| crystal | space group | system | experiment | functional | remark | result |
|---|---|---|---|---|---|---|
| MgGeN2 | P3m1 | - | - | DFT-LDA | - | lowest optical phonon at the zone centre (negative if imaginary) 152.1 cm⁻¹ |
| PtCu3 | Pm-3m | - | - | DFT (PBE) | without LO-TO splitting | top optical phonon 222 cm-1 |
| Na2Zn | I4/mcm | - | - | DFT (PBE) | - | density of states within about 0.2 eV of the Fermi level 0.382 states/eV per atom |
| CuAl3 | I4/mmm | - | - | PET-OMAD-S (machine-learned potential) | without LO-TO splitting | top optical phonon 330 cm-1 |
| AlB2-type magnesium diboride | P6/mmm | (11-20) biaxial strain, ε_∥ = -2.4%, ε_⊥ = 0 | unstrained MgB2 (AlB2 type, P6/mmm): resistivity = 8 μΩ cm (273 K) | r2SCAN meta-GGA | - | phonon-limited resistivity at 300 K 5.2 μΩ cm |
| TaTiC2 | R3m | - | - | r2SCAN meta-GGA | - | volume 13.5 Å³/atom |
| beta-silver(I) iodide | - | 1 GPa | - | r2SCAN meta-GGA | - | lowest optical phonon at the zone centre (negative if imaginary) 14.15 cm⁻¹ |
| B2 cobalt aluminide | Pm-3m | - | - | r2SCAN meta-GGA | - | electron-phonon coupling constant λ 0.056; electrons' mean free path at 300 K 86.04 nm |
| rock-salt LaS | Fm-3m | - | resistivity = 25 μΩ cm (cubic) | DFT (PBEsol) | - | phonon-limited resistivity at 300 K 14.4 μΩ cm |
| zinc-blende beryllium telluride | - | uniaxial [111] strain of +1% | - | TASK | - | hole mass (harmonic mean over directions) 0.287 m_e |
| face-centered cubic titanium | - | 12 GPa | Ti (P63/mmc) at ambient pressure: plasma energy = 2.52 eV (Drude fit by eye to infrared optical constants) | DFT (PBE) | - | density of states within about 0.2 eV of the Fermi level 1.541 states/eV per atom; mean Fermi velocity 3.805 10⁵ m/s; Drude plasma energy (mean over directions) 6.403 eV; resistivity times mean free path, ρλ (mean over directions) 4.965 10⁻¹⁶ Ω m² |
| Sc2PC2 | I4/mmm | in the unit cell of Sc2BC2 | - | AM05 | - | density of states within about 0.2 eV of the Fermi level 0.304 states/eV per atom |